Computed values

With Tersoff (force field), we obtain for monoclinic GeSi2 [C2/m, No. 12] ((001)-plane biaxial strain: -4.5%) an energy relative to the unstrained structure of 57.38 meV per atom and a half-trace of the in-plane stress tensor (compression negative) of -10.21 GPa. Calculations on β-MoSi2 [P6222] (+0.8% uniaxial strain along [1-100]) with PET-OMAD-S (machine-learned potential) yield a softest optical mode frequency at q = 0 (negative if unstable) of 183.1 cm^-1. With vdW-DF-cx, we obtain for fcc Ir [Fm-3m] a volume per atom of 14 Å³ per atom. Experiment gives Ir (Fm-3m) a volume of 14.15 Å³/atom (diffraction). With BLYP, we obtain for cubic Rb2PbCl6 [Fm-3m, No. 225] a Hill-averaged shear modulus G_H of 3.35 GPa, an aggregate Young's modulus Y (VRH) of 8.82 GPa, a second-order elastic constant C11 of 11.85 GPa, a second-order elastic constant C12 of 6.25 GPa and a second-order elastic constant C44 of 3.77 GPa. With PET-OMat-S+D3(BJ) (machine-learned potential), we obtain for lithium niobate-type ZnGeO3 ((10-10)-plane biaxial strain: +2%) a volume per atom of 10 Å³ per atom. Calculations on tetragonal SrMnCoAs2 [I-4m2, No. 119] with RPBE (remark: doubtful) yield a calculated band-gap energy of 0.0 eV. Calculations on orthorhombic Mg2Cd2SeTe3 [Fmm2, No. 42] (+2.4% (001) biaxial strain, out-of-plane dimension fixed) with GLLB-SC yield a calculated band-gap energy of 2.5 eV. Calculations on trigonal Hf4S5SeTe2 [P3m1, No. 156] (at 2 gigapascals) with PBE+D3(BJ) yield a N(E) within ~0.4 eV of E_F of 0.437 states/eV per atom.